In experiments on FeSi (P213), the thermal conductivity is 10 W/(m K) (298 K) and the thermal conductivity is 10.1 W/(m K) (293 K).
Q: What does Boltzmann equation in PET-OMat, on a structure that the potential relaxed and DFT didn't give for cubic iron monosilicide (FeSi) (P2_13) (temperature: 300)?
A: The coherence (tunnelling) conductivity normalised to total κL at 300 K (BTE, MLIP force constants) is 0.90 %, the τ_4ph⁻¹/τ_tot⁻¹ for heat-carrying phonons at T = 300 K (machine-learned potential, Boltzmann equation) is 3.3 %, the Λ50 at 300 K (phonon BTE, MLIP) is 34.9 nm, the a-axis lattice thermal conductivity at 300 K (BTE, machine-learned potential) is 17.36 W/(m·K), the κph,b (300 K, MLIP + BTE) is 17.36 W/(m·K) and the lattice thermal conductivity along the c axis at 300 K (BTE, MLIP) is 17.36 W/(m·K).

Task: estimate the Boltzmann equation in PET-MAD, on a structure that the potential relaxed and DFT didn't result for orthorhombic Mg2GaAsN4 (Pmn2_1) (temperature: 300).
Answer: coherence (tunnelling) conductivity normalised to total κL at 300 K (BTE, MLIP force constants) 0.35 %, τ_4ph⁻¹/τ_tot⁻¹ for heat-carrying phonons at T = 300 K (machine-learned potential, Boltzmann equation) 2.1 %, Λ50 at 300 K (phonon BTE, MLIP) 282.2 nm, a-axis lattice thermal conductivity at 300 K (BTE, machine-learned potential) 67.00 W/(m·K), κph,b (300 K, MLIP + BTE) 47.36 W/(m·K) and lattice thermal conductivity along the c axis at 300 K (BTE, MLIP) 66.34 W/(m·K)

Q: What does Boltzmann equation in PET-MAD, on a structure that the potential relaxed and DFT didn't give for AgZnGaSe3 (Cm) (temperature: 300)?
A: The coherence (tunnelling) conductivity normalised to total κL at 300 K (BTE, MLIP force constants) is 3.85 %, the τ_4ph⁻¹/τ_tot⁻¹ for heat-carrying phonons at T = 300 K (machine-learned potential, Boltzmann equation) is 22.7 %, the Λ50 at 300 K (phonon BTE, MLIP) is 62.2 nm, the a-axis lattice thermal conductivity at 300 K (BTE, machine-learned potential) is 2.54 W/(m·K), the κph,b (300 K, MLIP + BTE) is 2.42 W/(m·K) and the lattice thermal conductivity along the c axis at 300 K (BTE, MLIP) is 2.18 W/(m·K).

Task: estimate the Boltzmann equation in PET-MAD, on a structure that the potential relaxed and DFT didn't result for Cu2ZnSiSe4 (I-42m) (temperature: 300).
Answer: coherence (tunnelling) conductivity normalised to total κL at 300 K (BTE, MLIP force constants) 2.45 %, τ_4ph⁻¹/τ_tot⁻¹ for heat-carrying phonons at T = 300 K (machine-learned potential, Boltzmann equation) 14.2 %, Λ50 at 300 K (phonon BTE, MLIP) 135.6 nm, a-axis lattice thermal conductivity at 300 K (BTE, machine-learned potential) 4.76 W/(m·K), κph,b (300 K, MLIP + BTE) 4.76 W/(m·K) and lattice thermal conductivity along the c axis at 300 K (BTE, MLIP) 4.71 W/(m·K)

Task: estimate the Boltzmann equation in PET-MAD, on a structure that the potential relaxed and DFT didn't result for cubic calcium pyrotantalate (Ca2Ta2O7) (Fd-3m) (temperature: 300).
Answer: coherence (tunnelling) conductivity normalised to total κL at 300 K (BTE, MLIP force constants) 18.97 %, τ_4ph⁻¹/τ_tot⁻¹ for heat-carrying phonons at T = 300 K (machine-learned potential, Boltzmann equation) 20.0 %, Λ50 at 300 K (phonon BTE, MLIP) 9.5 nm, a-axis lattice thermal conductivity at 300 K (BTE, machine-learned potential) 3.34 W/(m·K), κph,b (300 K, MLIP + BTE) 3.34 W/(m·K) and lattice thermal conductivity along the c axis at 300 K (BTE, MLIP) 3.34 W/(m·K)

Q: What does Boltzmann equation in PET-MAD, on a structure that the potential relaxed and DFT didn't give for cubic KLiBaZnF6 (F-43m) (temperature: 300)?
A: The coherence (tunnelling) conductivity normalised to total κL at 300 K (BTE, MLIP force constants) is 25.00 %, the τ_4ph⁻¹/τ_tot⁻¹ for heat-carrying phonons at T = 300 K (machine-learned potential, Boltzmann equation) is 17.0 %, the Λ50 at 300 K (phonon BTE, MLIP) is 6.7 nm, the a-axis lattice thermal conductivity at 300 K (BTE, machine-learned potential) is 1.92 W/(m·K), the κph,b (300 K, MLIP + BTE) is 1.92 W/(m·K) and the lattice thermal conductivity along the c axis at 300 K (BTE, MLIP) is 1.92 W/(m·K).

Task: estimate the Boltzmann equation in PET-OMAD, on a structure that the potential relaxed and DFT didn't result for tetragonal Ag2CdGeTe4 (I-4) (temperature: 300).
Answer: coherence (tunnelling) conductivity normalised to total κL at 300 K (BTE, MLIP force constants) 7.36 %, τ_4ph⁻¹/τ_tot⁻¹ for heat-carrying phonons at T = 300 K (machine-learned potential, Boltzmann equation) 26.1 %, Λ50 at 300 K (phonon BTE, MLIP) 43.7 nm, a-axis lattice thermal conductivity at 300 K (BTE, machine-learned potential) 1.22 W/(m·K), κph,b (300 K, MLIP + BTE) 1.22 W/(m·K) and lattice thermal conductivity along the c axis at 300 K (BTE, MLIP) 1.18 W/(m·K)

Task: estimate the Boltzmann equation in PET-MAD, on a structure that the potential relaxed and DFT didn't result for AlGeTe3 (P-31m) (temperature: 300).
Answer: coherence (tunnelling) conductivity normalised to total κL at 300 K (BTE, MLIP force constants) 4.46 %, τ_4ph⁻¹/τ_tot⁻¹ for heat-carrying phonons at T = 300 K (machine-learned potential, Boltzmann equation) 5.0 %, Λ50 at 300 K (phonon BTE, MLIP) 49.5 nm, a-axis lattice thermal conductivity at 300 K (BTE, machine-learned potential) 5.34 W/(m·K), κph,b (300 K, MLIP + BTE) 5.34 W/(m·K) and lattice thermal conductivity along the c axis at 300 K (BTE, MLIP) 0.62 W/(m·K)

As measured, FeSe2 (Pnnm) has a thermal conductivity of 7.96 W/(m K) (polycrystal, 99.7% dense, 300 K, less the electrons' part, laser flash).
Q: What does Boltzmann equation in PET-MAD, on a structure that the potential relaxed and DFT didn't give for cubic iron diselenide (FeSe2) (Pa-3) (temperature: 300)?
A: The coherence (tunnelling) conductivity normalised to total κL at 300 K (BTE, MLIP force constants) is 2.00 %, the τ_4ph⁻¹/τ_tot⁻¹ for heat-carrying phonons at T = 300 K (machine-learned potential, Boltzmann equation) is 5.0 %, the Λ50 at 300 K (phonon BTE, MLIP) is 41.0 nm, the a-axis lattice thermal conductivity at 300 K (BTE, machine-learned potential) is 23.32 W/(m·K), the κph,b (300 K, MLIP + BTE) is 23.32 W/(m·K) and the lattice thermal conductivity along the c axis at 300 K (BTE, MLIP) is 23.32 W/(m·K).

Task: estimate the Boltzmann equation in PET-MAD, on a structure that the potential relaxed and DFT didn't result for In2Se2S (P61) (temperature: 300).
Answer: coherence (tunnelling) conductivity normalised to total κL at 300 K (BTE, MLIP force constants) 9.83 %, τ_4ph⁻¹/τ_tot⁻¹ for heat-carrying phonons at T = 300 K (machine-learned potential, Boltzmann equation) 11.6 %, Λ50 at 300 K (phonon BTE, MLIP) 54.6 nm, a-axis lattice thermal conductivity at 300 K (BTE, machine-learned potential) 1.34 W/(m·K), κph,b (300 K, MLIP + BTE) 1.34 W/(m·K) and lattice thermal conductivity along the c axis at 300 K (BTE, MLIP) 1.53 W/(m·K)

Q: What does Boltzmann equation in PET-MAD, on a structure that the potential relaxed and DFT didn't give for tetragonal Cd4ZnTe5 (I-4) (temperature: 300, grain: 20)?
A: The coherence (tunnelling) conductivity normalised to total κL at 300 K (BTE, MLIP force constants) is 2.71 %, the τ_4ph⁻¹/τ_tot⁻¹ for heat-carrying phonons at T = 300 K (machine-learned potential, Boltzmann equation) is 22.3 %, the Λ50 at 300 K (phonon BTE, MLIP) is 200.3 nm, the a-axis lattice thermal conductivity at 300 K (BTE, machine-learned potential) is 4.64 W/(m·K), the κph,b (300 K, MLIP + BTE) is 4.64 W/(m·K) and the lattice thermal conductivity along the c axis at 300 K (BTE, MLIP) is 4.27 W/(m·K).

Task: estimate the Boltzmann equation in PET-MAD, on a structure that the potential relaxed and DFT didn't result for Zn2TaN3 (Cmc21) (temperature: 300).
Answer: coherence (tunnelling) conductivity normalised to total κL at 300 K (BTE, MLIP force constants) 0.66 %, τ_4ph⁻¹/τ_tot⁻¹ for heat-carrying phonons at T = 300 K (machine-learned potential, Boltzmann equation) 5.7 %, Λ50 at 300 K (phonon BTE, MLIP) 151.3 nm, a-axis lattice thermal conductivity at 300 K (BTE, machine-learned potential) 25.98 W/(m·K), κph,b (300 K, MLIP + BTE) 29.22 W/(m·K) and lattice thermal conductivity along the c axis at 300 K (BTE, MLIP) 31.25 W/(m·K)

Q: What does Boltzmann equation in PET-MAD, on a structure that the potential relaxed and DFT didn't give for rhombohedral HgGa4Sb4Te (R3m) (temperature: 300)?
A: The coherence (tunnelling) conductivity normalised to total κL at 300 K (BTE, MLIP force constants) is 2.00 %, the τ_4ph⁻¹/τ_tot⁻¹ for heat-carrying phonons at T = 300 K (machine-learned potential, Boltzmann equation) is 18.0 %, the Λ50 at 300 K (phonon BTE, MLIP) is 43.6 nm, the a-axis lattice thermal conductivity at 300 K (BTE, machine-learned potential) is 5.58 W/(m·K), the κph,b (300 K, MLIP + BTE) is 5.58 W/(m·K) and the lattice thermal conductivity along the c axis at 300 K (BTE, MLIP) is 2.32 W/(m·K).

Task: estimate the Boltzmann equation in PET-MAD, on a structure that the potential relaxed and DFT didn't result for orthorhombic AgGaTeSe (I2_12_12_1) (temperature: 300).
Answer: coherence (tunnelling) conductivity normalised to total κL at 300 K (BTE, MLIP force constants) 13.10 %, τ_4ph⁻¹/τ_tot⁻¹ for heat-carrying phonons at T = 300 K (machine-learned potential, Boltzmann equation) 26.9 %, Λ50 at 300 K (phonon BTE, MLIP) 9.8 nm, a-axis lattice thermal conductivity at 300 K (BTE, machine-learned potential) 0.74 W/(m·K), κph,b (300 K, MLIP + BTE) 0.90 W/(m·K) and lattice thermal conductivity along the c axis at 300 K (BTE, MLIP) 0.75 W/(m·K)

Task: estimate the Boltzmann equation in PET-OMat, on a structure that the potential relaxed and DFT didn't result for AuVO4 (P-1) (temperature: 300).
Answer: coherence (tunnelling) conductivity normalised to total κL at 300 K (BTE, MLIP force constants) 2.63 %, τ_4ph⁻¹/τ_tot⁻¹ for heat-carrying phonons at T = 300 K (machine-learned potential, Boltzmann equation) 4.9 %, Λ50 at 300 K (phonon BTE, MLIP) 56.3 nm, a-axis lattice thermal conductivity at 300 K (BTE, machine-learned potential) 6.69 W/(m·K), κph,b (300 K, MLIP + BTE) 8.53 W/(m·K) and lattice thermal conductivity along the c axis at 300 K (BTE, MLIP) 6.85 W/(m·K)

Task: estimate the Boltzmann equation in PET-OMat, on a structure that the potential relaxed and DFT didn't result for Sm2(CN2)3 (C2/m) (temperature: 300).
Answer: coherence (tunnelling) conductivity normalised to total κL at 300 K (BTE, MLIP force constants) 6.03 %, τ_4ph⁻¹/τ_tot⁻¹ for heat-carrying phonons at T = 300 K (machine-learned potential, Boltzmann equation) 11.1 %, Λ50 at 300 K (phonon BTE, MLIP) 28.4 nm, a-axis lattice thermal conductivity at 300 K (BTE, machine-learned potential) 4.97 W/(m·K), κph,b (300 K, MLIP + BTE) 5.55 W/(m·K) and lattice thermal conductivity along the c axis at 300 K (BTE, MLIP) 8.49 W/(m·K)

When ZnS (F-43m) is measured, the thermal conductivity is 27 W/(m K) (m-ZnS grade) and the thermal conductivity is 26.6 W/(m K) (cubic, single crystal, 298 K).
Task: estimate the Boltzmann equation in PET-MAD, on a structure that the potential relaxed and DFT didn't result for cubic zinc sulphide (ZnS) (F-43m) (temperature: 300, grain: 20).
Answer: coherence (tunnelling) conductivity normalised to total κL at 300 K (BTE, MLIP force constants) 1.20 %, τ_4ph⁻¹/τ_tot⁻¹ for heat-carrying phonons at T = 300 K (machine-learned potential, Boltzmann equation) 23.5 %, Λ50 at 300 K (phonon BTE, MLIP) 418.1 nm, a-axis lattice thermal conductivity at 300 K (BTE, machine-learned potential) 44.39 W/(m·K), κph,b (300 K, MLIP + BTE) 44.39 W/(m·K) and lattice thermal conductivity along the c axis at 300 K (BTE, MLIP) 44.39 W/(m·K)

Q: What does Boltzmann equation in PET-MAD, on a structure that the potential relaxed and DFT didn't give for ZnGa2Te4 (I-4) (temperature: 300)?
A: The coherence (tunnelling) conductivity normalised to total κL at 300 K (BTE, MLIP force constants) is 0.62 %, the τ_4ph⁻¹/τ_tot⁻¹ for heat-carrying phonons at T = 300 K (machine-learned potential, Boltzmann equation) is 6.4 %, the Λ50 at 300 K (phonon BTE, MLIP) is 103.3 nm, the a-axis lattice thermal conductivity at 300 K (BTE, machine-learned potential) is 5.91 W/(m·K), the κph,b (300 K, MLIP + BTE) is 5.91 W/(m·K) and the lattice thermal conductivity along the c axis at 300 K (BTE, MLIP) is 6.99 W/(m·K).

Task: estimate the Boltzmann equation in PET-OMAD, on a structure that the potential relaxed and DFT didn't result for tetragonal Ag2InGaTe4 (I-4) (temperature: 300).
Answer: coherence (tunnelling) conductivity normalised to total κL at 300 K (BTE, MLIP force constants) 4.26 %, τ_4ph⁻¹/τ_tot⁻¹ for heat-carrying phonons at T = 300 K (machine-learned potential, Boltzmann equation) 24.7 %, Λ50 at 300 K (phonon BTE, MLIP) 88.5 nm, a-axis lattice thermal conductivity at 300 K (BTE, machine-learned potential) 1.95 W/(m·K), κph,b (300 K, MLIP + BTE) 1.95 W/(m·K) and lattice thermal conductivity along the c axis at 300 K (BTE, MLIP) 1.78 W/(m·K)

Q: What does Boltzmann equation in PET-OMat, on a structure that the potential relaxed and DFT didn't give for RbLa2CuS4 (Cmcm) (temperature: 300)?
A: The coherence (tunnelling) conductivity normalised to total κL at 300 K (BTE, MLIP force constants) is 11.30 %, the τ_4ph⁻¹/τ_tot⁻¹ for heat-carrying phonons at T = 300 K (machine-learned potential, Boltzmann equation) is 14.3 %, the Λ50 at 300 K (phonon BTE, MLIP) is 24.7 nm, the a-axis lattice thermal conductivity at 300 K (BTE, machine-learned potential) is 2.04 W/(m·K), the κph,b (300 K, MLIP + BTE) is 1.21 W/(m·K) and the lattice thermal conductivity along the c axis at 300 K (BTE, MLIP) is 1.26 W/(m·K).